First-principles data

Compound	Symmetry	System	Method	Result	lab value
Nb	Im-3m, no. 229	under an applied pressure of 4 GPa	LAK	volume 18.9 Å³/atom	Nb (Im-3m) at ambient pressure: volume = 18.07 Å³/atom (diffraction)
Pb2ZrNbO6	I4mm, no. 107	-	LAK	volume 14.7 Å³/atom	-
In3GaSe3S	-	2D form	HSE06@PBE	calculated minimum vertical band gap 2.605 eV	-
BaCaTi2O6	P4/mmm, no. 123	[110], [001] shear strain component = +6.75%	rev-vdW-DF2	m_e* 0.54 mₑ	-